Computed values

Within HSEsol, a (11-20)-oriented surface of IrV2C (R3m) (t_film = 5.6 Å) is found to have a computed band gap of 0.00 eV. Within HSE, the (100) surface of Cs2PdI2Cl4 (I4/mmm) (12.1 Å film) is found to have a computed band gap of 1.94 eV. A (110)-oriented surface of ordered Si0.5Sn0.5 (I2_13) (hydrogen-terminated film, 10.1 Å thick) was studied in MGGAC, where its computed band gap equals 0.51 eV. Within HSE12s+SOC, Y2SnTe4 (C2/m) is found to have a computed band gap of 0.77 eV. Within HSE, Nb2Ti5 (C2/c) is found to have a computed band gap of 0.00 eV. Within HISS, the (11-20) surface of KMg2Cd2As3 (R-3m) (6.6 Å film) is found to have a computed band gap of 1.52 eV. Within r²SCAN, a (0001)-oriented surface of AlGa2Ca4 (R-3m) (t_film = 16.7 Å) is found to have a computed band gap of 0.00 eV. A (100)-oriented film of Zn2Ge3O8 (thickness t ≈ 10 Å (ordered-cell indices)) was studied in HSE, where its computed band gap equals 4.53 eV. Within HSE, half-Heusler NiTmSb is found to have a computed band gap of 0.00 eV. In experiments on it, the band gap is 0.26 eV (polycrystal, 97% dense, Arrhenius fit of the intrinsic resistivity above 750 K). Within SCAN+rVV10, Au2Ni2Y2La (P-1) is found to have a computed band gap of 0.00 eV. Within optB86b-vdW, a (10-10)-oriented surface of Al3Zn2NiY3 (P-62m) (t_film = 6.0 Å) is found to have a computed band gap of 0.00 eV. Within HSE06+D3, InSiTe3 (P-31m) is found to have a computed band gap of 1.04 eV. Within rSCAN, BeP2 (P2_1/c) is found to have a computed band gap of 1.24 eV. Within GGA-PBEsol, the (0001) surface of MnPt2Al4 (R-3m) (13.5 Å film) is found to have a computed band gap of 0.00 eV. Within N12-SX, AlCsSe2 (Ama2) is found to have a computed band gap of 3.74 eV. A (11-20)-oriented surface of Pd2Te3 (R-3m) (t_film = 8.1 Å) was studied in r2SCAN+rVV10, where its computed band gap equals 0.00 eV.